Computed values

At the PBEsol level, orthorhombic Co6Fe5Ga (Cmmm) shows a net magnetization of 1.93 μB per atom.
At the PBEsol level, Co12PdRu3 (P-6m2) shows a formation energy per atom of 0.13 eV per atom.
According to r²SCAN, monoclinic Hf4O4Ti3Zr (Cm) (+0.8% biaxial strain in the (010) plane) has a distance from O to its farthest first-shell neighbor of 2.352 Å and an out-of-plane strain normal to (010) of -0.493 %.
At the PBEsol+SOC level, tetragonal AuMn2RuSb2 (P-4m2) shows an electronic density of states near the Fermi level (within about 0.2 eV) of 0.500 states/eV per atom, a highest spin moment of any atom of 3.586 Bohr magnetons and a largest orbital moment magnitude on any atom of 0.062 Bohr magnetons.
At the LDA level, orthorhombic NbSn2 (Fddd) (at 1 GPa) shows an electronic density of states near the Fermi level (within about 0.4 eV) of 0.532 states/eV per atom.
At the PBEsol level, LiNbO3-type MgO3Ti (R3c) (+2.25% uniaxial strain along [1-100]) shows a calculated lowest direct bandgap of 3.584 eV. As measured, unstrained MgO3Ti (R-3) has a band gap of 3.7 eV (298 K).
At the PBEsol level, orthorhombic Co3Ni3V2 (Pmmm) shows a calculated VBM–CBM gap of 0.00 eV.
At the r²SCAN level, tetragonal AgBaFTe (P4/nmm) (on the lattice of EuAgTeF) shows a bulk modulus B_0 of 81 GPa.
According to PBEsol, trigonal Cu7Ni5 (P3m1) (+1.2% biaxial strain in the (0001) plane) has a net magnetization of 0.15 μB per atom.
At the MACE-MPA-0 (machine-learned potential) level, PtZn7Ag (Fmm2) shows a volume of 14.9 Å³ per atom.
At the rev-vdW-DF2 level, hexagonal GeI2 (P63mc) shows a hole conductivity effective mass (directional harmonic mean) of 1.444 mₑ, a Voigt–Reuss–Hill shear modulus of 9.70 GPa, an E_Hill of 24.49 GPa, an elastic stiffness constant C11 of 39.22 GPa and an elastic stiffness constant C12 of 12.25 GPa.
At the r²SCAN level, tetragonal MgNi2Ta (P4/mmm) shows an electronic density of states near the Fermi level (within about 0.2 eV) of 0.500 states/eV per atom and a mean magnitude of the group velocity on the Fermi surface of 4.310 10⁵ m/s.
According to PBEsol, cubic AlO3Sr (Pm-3m) has an electronic density of states near the Fermi level (within about 0.2 eV) of 0.767 states/eV per atom.
According to PBEsol0, Li2MgSi (F-43m) has a volume of 15.7 Å³ per atom.
At the HSE06 level, tetragonal HgMg2Te5Zn2 (I-4m2) shows a calculated VBM–CBM gap of 1.80 eV.
According to MGGAC, rhombohedral Cd2In3MnS8 (R-3m) has an electronic density of states near the Fermi level (within about 0.4 eV) of 0.148 states/eV per atom, a spin polarization around the Fermi energy of 99.83 % and a highest spin moment of any atom of 4.052 Bohr magnetons.
At the OFR2 level, trigonal C2NZr6 (P-31m) shows a formation energy per atom of -0.94 eV per atom.
According to HSE06, tetragonal ordered Ge0.625Si0.375 (P-4m2) has a calculated lowest direct bandgap of 1.064 eV.
According to TM, MgZrPd2 (P63/mmc) has an electronic density of states near the Fermi level (within about 0.2 eV) of 0.658 states/eV per atom and a total energy with respect to the Fm-3m structure of 54.26 meV per atom.
According to PET-OMAD-S (machine-learned potential), HfN (P63/mmc) (-2.25% uniaxial strain along [0001]) has a volume of 11.2 Å³ per atom. Measurements on unstrained HfN (Fm-3m) find a volume of 11.53 Å³/atom (diffraction).
According to r²SCAN, Ta2Ir2Al (P4/mbm) has a formation energy per atom of -0.53 eV per atom.
At the HSE06 level, monoclinic CaMgO4 (P21/c) shows a length of lattice vector a of 5.109 Å, a b of 5.054 Å, a unit-cell parameter c of 5.178 Å, a ρ_calc of 3.189 g/cm^3 and a mean nearest-neighbour distance of 1.707 Å.
At the rev-vdW-DF2 level, triclinic C10H6Cl2AuI4N2 (P-1) (remark: doubtful: it includes the strain energy of another functional's geometry) shows a formation energy per atom of 0.01 eV per atom.
According to PBEsol, monoclinic Au6PdV (C2/m) has an electronic density of states near the Fermi level (within about 0.2 eV) of 0.763 states/eV per atom, a spin polarization around the Fermi energy of 42.41 % and a highest spin moment of any atom of 1.946 Bohr magnetons.
At the HSE06 level, monoclinic N6Sr (P21/m) (+1.5% uniaxial strain along [100], other dimensions held) shows a calculated lowest direct bandgap of 5.194 eV and a median of the energy distribution of optical transitions of 7.115 eV.
At the LDA level, orthorhombic MgO4Ti2 (Cmcm) (-1.5% biaxial strain in the (001) plane) shows an electronic density of states near the Fermi level (within about 0.4 eV) of 0.396 states/eV per atom.
According to r2SCAN+rVV10, hexagonal CrHf6Sn2 (P-62m) (+3.6% biaxial strain in the (10-10) plane) has a volume of 21.4 Å³ per atom.
According to MACE-MPA-0 (machine-learned potential), orthorhombic AsSbSiZn (I212121) has a bulk modulus B_0 of 60 GPa.
According to r²SCAN, tetragonal PdTaV (P4mm) (at 3 GPa) has an electronic density of states near the Fermi level (within about 0.2 eV) of 0.858 states/eV per atom.
At the LAK level, B2 AlRu (Pm-3m) (+1.6% biaxial strain in the (110) plane) shows a volume of 13.8 Å³ per atom. As measured, unstrained AlRu (Pm-3m) has a volume of 13.39 Å³/atom (diffraction).
At the DD-RSH-CAM level, 2H-Te2W shows a calculated VBM–CBM gap of 1.19 eV. When Te2W (1T' monolayer, Pmn21) is measured, the band gap is 0.06 eV (monolayer, film, doped, ARPES).
At the LAK level, cubic GaNiPtTi (F-43m) shows a formation energy per atom of -0.67 eV per atom.